## C1 Ca2 Ir1 Zn1 (space group #123), external pressure of 15 GPa
DFT-r2SCAN results
cell volume per atom: 17.1 Å3/atom

## Al3 Ni1 Pt1 Zn1 Zr3 (space group #174)
MACE-MPA-0 (machine-learned potential) results
cell volume per atom: 17.1 Å3/atom

## lanthanum yttriate (space group #74)
PET-OMat-S (machine-learned potential) results
cell volume per atom: 15.7 Å3/atom

## Al5 Co2 Ni2 Rh1 (space group #38), under biaxial strain of +0.5% in the (010) plane
DFT-PBEsol results
cell volume per atom: 12.0 Å3/atom

## C6H8O4 (space group P1), +3.6% biaxial strain in the (010) plane
PET-OMAD-S+D3(BJ) (machine-learned potential) results
cell volume per atom: 8.8 Å3/atom
experiment: unstrained C6H8O4 (P1): volume 9.21 Å³/atom (293 K, diffraction)

## Si4CSn2Ge (space group P1), Cm order with 100% unlike pairs
DFT-PBEsol results
cell volume per atom: 20.5 Å3/atom

## Al2 Mg1 O6 Pb1 (space group #146)
DFT-r2SCAN results
cell volume per atom: 10.0 Å3/atom

## indium orthotantalate (space group #18)
DFT-HSE06 results
cell volume per atom: 12.2 Å3/atom
experiment: InTaO4 (P2/c): volume 11.98 Å³/atom (diffraction)

## LiAlW2O8 (space group P-3m1)
MACE-MPA-0 (machine-learned potential) results
cell volume per atom: 14.0 Å3/atom

## Ba1 Bi4 Cd4 S2 Sr3 (space group #38), external pressure of 6 GPa
optPBE-vdW results
cell volume per atom: 29.1 Å3/atom

## Cd1 O1 Zr3 (space group #63)
DFT-r2SCAN results
cell volume per atom: 18.2 Å3/atom

## Ru4CuGa5 (space group P4/mmm)
DFT-HSE06 results
cell volume per atom: 13.5 Å3/atom

## Cu1 Mg3 Rh1 Y3 Zn1 (space group #190)
DFT-PBEsol results
cell volume per atom: 20.8 Å3/atom

## Co1 Pd3 (space group #194)
PET-OMat-S (machine-learned potential) results
cell volume per atom: 14.4 Å3/atom

## C1 N1 Ti1 Zr1 (space group #160), uniaxially strained by -0.8% along [1-100]
PET-OMAD-S (machine-learned potential) results
cell volume per atom: 10.9 Å3/atom

## iodine(III) chloride (space group #2)
r2SCAN+D3(BJ) results
cell volume per atom: 29.8 Å3/atom
experiment: volume 29.24 Å³/atom (123 K, diffraction)